Computed values

* NbRh2Al (space group No. 123): DFT-LDA volume 14.0 Å³ per atom
* WC-type NbN (space group No. 187), under uniaxial strain of -3% in the [11-20] direction: DFT-LDA volume 10.2 Å³ per atom; vs expt.: unstrained NbN (P-6m2): volume 10.44 Å³/atom (diffraction)
* CuAl2Se3I (space group No. 8): DFT-LDA volume 24.1 Å³ per atom
* AgHg2AlSe4 (space group No. 121): DD-r2SCANH+SOC calculated band gap 0.95 eV
* BaHOI (space group No. 186), P = 1.5 GPa: r2SCANh calculated smallest direct gap 5.149 eV
* ordered Ti0.5Zr0.5 (space group No. 139): HISS volume 20.4 Å³ per atom
* LiTiCu4 (space group No. 216): PET-OMAD-S (machine-learned potential) lowest optical phonon at the zone centre (negative if imaginary) 82.30 cm⁻¹
* ZrRu2Ge (space group No. 225): vdW-DF-C09 volume 15.2 Å³ per atom
* MgTiF6 (space group No. 148): revPBE0+SOC calculated band gap 7.66 eV
* ordered Ga2Se0.5S1.5Te (space group No. 8): DFT-LDA (remark: doubtful) electron effective mass 0.33 electron masses
* Zr4CdGa (space group No. 97), under uniaxial strain of +2% in the [110] direction: HSEsol+SOC volume 21.0 Å³ per atom
* Li2CaMg3Au6 (space group No. 65): r2SCAN meta-GGA density 10.02 g/cm³, mean distance to the nearest neighbour 2.775 Å, lattice constant a 4.621 Å, lattice constant b 13.90 Å, lattice constant c 6.756 Å, mean distance from Ca to its 14 nearest neighbours 3.127 Å